First-principles data

When monoclinic Al<sub>12</sub>Ba<sub>3</sub>S<sub>20</sub> (Pm) is calculated with r²SCAN, the calculated band gap is 3.04 eV.
We ran r2SCAN+rVV10 on monoclinic SrH<sub>2</sub>S<sub>3</sub> (P2<sub>1</sub>) and found that its density is 2.83 g/cm³, its energy above competing phases is 76 meV/atom and its cohesive energy is 3.49 eV/atom.
When orthorhombic Ti<sub>2</sub>HfSr<sub>2</sub>Cs<sub>2</sub>O<sub>8</sub>F<sub>2</sub> (Fmm2) is calculated with r2SCAN+rVV10, the shear modulus is 39 GPa and the Young's modulus is 99 GPa.
We ran HSE on ErScS3 (Pnma) (remark: 4f levels left out) and found that its calculated band gap is 2.70 eV.
When triclinic MgCs<sub>7</sub>Te<sub>5</sub>F<sub>23</sub> (P-1) is calculated with r2SCAN+rVV10, the bulk modulus is 21 GPa.
When orthorhombic GaVO<sub>4</sub> (gallium vanadate) (Cmcm) is calculated with HSEsol, the energy of formation is -2.26 eV/atom.
We ran HSE on β-vanadium(V) oxide and found that its calculated least direct gap is 3.21 eV. In experiments on V2O5 (Pmmn), the smallest direct gap is 2.3 eV (powder, diffuse reflectance).
We ran r²SCAN on monoclinic Ir<sub>4</sub>BiPb<sub>3</sub>O<sub>14</sub> (C2/m) (remark: the magnetic order is undecided) and found that its largest atomic moment is 0.10 μB, its magnetisation is 0.03 T, its size of the spin polarisation at Fermi level is 7 % and its lead of parallel spins over the best other order is 2 meV per magnetic atom.
When Ba8O(O2)7 (I4mm) is calculated with r²SCAN, the electronic permittivity by r2SCAN is 3.42.
When trigonal PdAg<sub>7</sub>F<sub>4</sub> (P3m1) is calculated with r²SCAN, the net moment is 0.00 μB/atom.
We ran r2SCAN+rVV10 on monoclinic ScBiNa<sub>2</sub>Te<sub>4</sub> (P2/m) and found that its energy of formation is -1.01 eV/atom.
When the (001) surface of BaZrSb (P4/nmm) is calculated with r²SCAN, the work function is 2.00 eV.
We ran r2SCAN+rVV10 on tetragonal Sr<sub>4</sub>As<sub>2</sub>Te (I-42d) and found that its volume is 31.4 Å³/atom.
We ran r²SCAN on orthorhombic AlTi<sub>3</sub>GeSi<sub>4</sub>(010) surface (Cmcm) and found that its surface energy is 1.62 J/m2.
When hexagonal SrO (strontia) (P6<sub>3</sub>/mmc) is calculated with r²SCAN, the density is 5.04 g/cm³, the energy above competing phases is 48 meV/atom and the cohesive energy is 5.25 eV/atom. In experiments on SrO (Fm-3m), the cohesive energy is 5.19 eV per atom. In experiments on SrO (cubic, Fm-3m), the density is 5.1 g/cm³ (298 K).
We ran r²SCAN on orthorhombic PtSi<sub>2</sub>(210) surface (Cmce) and found that its surface energy is 0.75 J/m2.
When tetragonal In<sub>2</sub>CuAsS<sub>2</sub> (I-4m2) is calculated with r²SCAN, the density is 5.08 g/cm³, the energy above competing phases is 34 meV/atom, the cohesive energy is 3.43 eV/atom and the states at Fermi level is 0.00 per eV per atom.
We ran r²SCAN on trigonal CuTe (copper(II) telluride) (P-3m1) and found that its volume is 24.5 Å³/atom. In experiments on CuTe (Pmmn), the volume is 22.45 Å³/atom (diffraction).
We ran r2SCAN+U on PbCu6O8 (Fm-3m) and found that its bulk modulus is 140 GPa.
When tetragonal ZnNa<sub>2</sub>GeO<sub>4</sub> (I-4) is calculated with HSE, the calculated least direct gap is 4.46 eV.
We ran RPBE on rhombohedral Pt<sub>3</sub>Te<sub>8</sub> (R-3) (remark: on (10−10)) and found that its double layer's capacitance in RPBE is 13.6 μF/cm² and its potential of zero charge in RPBE is -0.18 V.
We ran r²SCAN on W2NiPt3 (Pmmm) and found that its energy of formation is -0.26 eV/atom.
When a neutral Zr vacancy in Ba3SrZr2Nb2O12 (P-3) is calculated with r²SCAN, the change of the net moment by a vacancy is 0.00 μB.
We ran r2SCAN+rVV10 on hexagonal CdCsAs (P-6m2) and found that its volume is 34.2 Å³/atom.
We ran GGA-PBEsol on orthorhombic AuMn<sub>4</sub>B<sub>4</sub>(010) surface (Immm) and found that its surface energy is 1.88 J/m2.
We ran r²SCAN on orthorhombic Nb<sub>4</sub>O<sub>5</sub>(010) surface (Cmmm) and found that its work function is 3.00 eV.
We ran r2SCAN+rVV10 on TlIn7P8 (F-43m) and found that its volume is 25.7 Å³/atom.
We ran HSE on rhombohedral MgCa<sub>4</sub>Te<sub>2</sub>S<sub>3</sub> (R-3m) and found that its calculated band gap is 1.87 eV.
When Pb₈Tb₁₈RuI₁₈ (P-3m1, no. 164) is calculated with r2SCAN+rVV10 (remark: 4f levels left out), the calculated band gap is 0.00 eV.
When rhombohedral Ta<sub>2</sub>MnF<sub>12</sub> (R-3) is calculated with r2SCAN+U+rVV10, the calculated band gap is 4.38 eV.
We ran r²SCAN on calcite-type indium orthoborate and found that its density is 5.50 g/cm³, its energy above competing phases is -90 meV/atom and its cohesive energy is 5.68 eV/atom.
We ran r²SCAN on orthorhombic Ir<sub>5</sub>Mn<sub>3</sub>(221) surface (Cmmm) and found that its adsorption energy of whole H2O in r2SCAN is -0.49 eV.